crystal & space group & case & observed & functional & remark & result \\
\hline
Ga2In2PSb3 & Cm & at 3 GPa & - & DFT (PBEsol) & - & atomic volume 28 A^3/atom \\
As2Ca2CsRb & P4mm & - & - & DFT (PBEsol) & - & lowest optical phonon frequency at Γ (imaginary shown as negative) 45.30 cm-1; average electronic part of the relative permittivity 6.151; zero-frequency electronic refractive index (directional average) 2.480; extraordinary minus ordinary refractive index -0.084 \\
Cd2InNaSSe3 & Cm & - & - & DFT (PBEsol) & - & lowest optical phonon frequency at Γ (imaginary shown as negative) 44.04 cm-1 \\
AlIn3N3P & P3m1 & - & - & DFT (r2SCAN) & - & lowest optical phonon frequency at Γ (imaginary shown as negative) 58.57 cm-1 \\
Ba2Ca2GeS8Si & Pm & - & - & hybrid DFT (HSE06) & - & formation energy per atom -1.7 eV per atom \\
zinc-blende GaN & F-43m & -2% biaxial strain in the (110) plane & - & Stillinger-Weber (force field) & - & elastic strain energy 11.37 meV per atom; mean in-plane stress σ_∥ (positive = tensile) -8.032 GPa \\
Li5OP & P4/mmm & - & - & DFT (PBEsol) & without LO-TO splitting & ω_max(Γ) 584 cm-1 \\
Ba2MnO3 & Immm & on the lattice of Sr2MnO3 & - & DFT-LDA & - & N(E) within ~0.2 eV of E_F 0.211 states/eV per atom; near-E_F spin polarization -38.83 %; largest atomic spin magnetic moment 2.778 μB \\
Bi2Ca3H3SbZn3 & R3 & - & - & DFT (PBEsol) & doubtful & total (electronic + ionic) dielectric constant 25 \\
HgPbSe2Te2Zn2 & Cm & - & - & v2-sregTM & - & orientationally averaged effective hole mass (harmonic average) 0.707 m0 \\
Al2Mg2S2Se3 & P-3m1 & -1.5% uniaxial strain along [1-100] & - & HSE06+D3 & - & mean strain normal to the load axis 0.367 % \\
IrTiCu6 & P4/mmm & - & - & hybrid DFT (HSE06) & - & N(E) within ~0.2 eV of E_F 0.613 states/eV per atom \\
In3B2NAs4 & R3m & - & - & vdW-DF-cx & - & N(E) within ~0.2 eV of E_F 0.151 states/eV per atom \\
TiCr2 & Fd-3m & - & TiCr2 (P63/mmc): volume = 14.05 Å³/atom (diffraction) & PET-OMat-S (machine-learned potential) & - & atomic volume 13 A^3/atom \\
AgAlCdS3 & Cm & - & - & DFT (r2SCAN) & - & lowest optical phonon frequency at Γ (imaginary shown as negative) 37.55 cm-1 \\
Ga4PSb3 & P-43m & - & - & CHGNet 0.3.0 (machine-learned potential) & - & lowest optical phonon frequency at Γ (imaginary shown as negative) 47.34 cm-1 \\
Cd4PbSe5 & I-4 & - & - & PET-OMAD-S (machine-learned potential) & - & atomic volume 30 A^3/atom \\
tetragonal yttrium dicarbide & - & - & - & hybrid DFT (HSE06) & - & N(E) within ~0.2 eV of E_F 0.223 states/eV per atom; Fermi-surface average of v_F 10.57 10⁵ m/s \\
KSbSr & F-43m & - & - & hybrid DFT (HSE06) & - & computed direct gap E_g,dir 2.161 eV \\
AlAu & P4/nmm & - & - & WC & - & atomic volume 17 A^3/atom \\
Al2As2InP & Immm & - & - & DFT-LDA & without LO-TO splitting & ω_max(Γ) 290 cm-1 \\
In3Sc2Te6Y & C2/m & - & - & DFT (r2SCAN) & - & ⟨d_NN⟩ (Te site, 6-fold coordination) 3.194 Å \\
BaS4Sr3 & Cmmm & - & - & DFT (PBEsol) & - & computed band gap E_g 2.2 eV \\
AgAu4Sn3 & Pmm2 & +2% uniaxial strain along [001] & - & PET-OMat-S (machine-learned potential) & - & atomic volume 23 A^3/atom \\